Computed values

Measurements on unstrained Ta2O5 (Amm2) find a band gap of 4.0 eV (powder, diffuse reflectance). PBEsol gives ditantalum pentoxide (space group Pmmn, orthorhombic) (+2% [001] uniaxial strain) a theoretical energy band gap of 2.52 eV.

PBEsol gives alpha-Al₄SiC₄ (+2.25% strain along [112̄0], no Poisson relaxation) a frequency of the lowest Γ-point optical mode (negative values denote imaginary frequencies) of 80.41 cm-1, a mean electronic dielectric constant ε∞ of 8.046 and an orientationally averaged refractive index in the long-wavelength limit of 2.837.

r2SCAN predicts that AlSiCN (space group P3m1) has a frequency of the lowest Γ-point optical mode (negative values denote imaginary frequencies) of 258.3 cm-1, an isotropic average of the lattice thermal conductivity tensor at 300 K of 306.5 W/(m·K), a phonon thermal conductivity κph in the plane normal to c at 300 K of 341.5 W/(m·K), a c-axis lattice thermal conductivity at 300 K of 236.5 W/(m·K) and an average lattice thermal conductivity of the isotopically pure crystal at 300 K of 316.2 W/(m·K).

vdW-DF3-opt2 predicts that caesium nitrite (space group Imm2, orthorhombic) (remark: doubtful) has a directionally averaged hole effective mass (harmonic mean) of 2.647 m_e.

PBEsol gives ZnHgSeTe (space group P3m1, trigonal) a lattice parameter along the a axis of 4.285 Å, a unit cell dimension c of 21.31 Å, a crystallographic density Dx of 6.947 g/cm³ and a ⟨dNN⟩ of 2.579 Å.

PBEsol predicts that Zn₃AuCa (space group I4mm, tetragonal) has an electronic density of states near the Fermi level (within about 0.2 eV) of 0.452 states/eV per atom.

r2SCAN predicts that Cu₈TiZrSc₂ (space group I4/mmm, tetragonal) has a formation energy per atom of -0.19 eV per atom.

PBEsol gives magnesium metaniobate (space group C2/m, monoclinic) (at the lattice parameters of MgV₂O₆) a ⟨dNN⟩ of 1.836 Å and a ⟨dNN⟩ (Nb site, 5-fold coordination) of 1.930 Å.

PBEsol gives SnCd₇ (space group Fm3̄m, cubic) an electronic density of states near the Fermi level (within about 0.2 eV) of 0.347 states/eV per atom.

LDA predicts that Sr2AuZn (space group Amm2) has a cell volume per atom of 27.3 Å³/atom.

PET-OMat-S (machine-learned potential) predicts that ordered PbSe₀.₈Te₀.₂ (space group R3m, rhombohedral) has a cell volume per atom of 34.9 Å³/atom.

optB88-vdW predicts that full-Heusler Ga₂IrLi (remark: doubtful: it includes the strain energy of another functional's geometry) has a formation energy per atom of -0.43 eV per atom.

MACE-MPA-0 (machine-learned potential) predicts that VTiGe (space group I4/mmm, tetragonal) has a bulk modulus B0 of 151 GPa.

MACE-MPA-0 (machine-learned potential) predicts that La₂Zn₂GeSn (space group Amm2, orthorhombic) has a cell volume per atom of 25.0 Å³/atom.

MACE-MPA-0 (machine-learned potential) predicts that GaRuSc (space group Cmcm, orthorhombic) has a frequency of the lowest Γ-point optical mode (negative values denote imaginary frequencies) of 112.8 cm-1.

r2SCAN predicts that Ga₃SbNAs₃ (space group Pmm2, orthorhombic) has a theoretical energy band gap of 0.00 eV.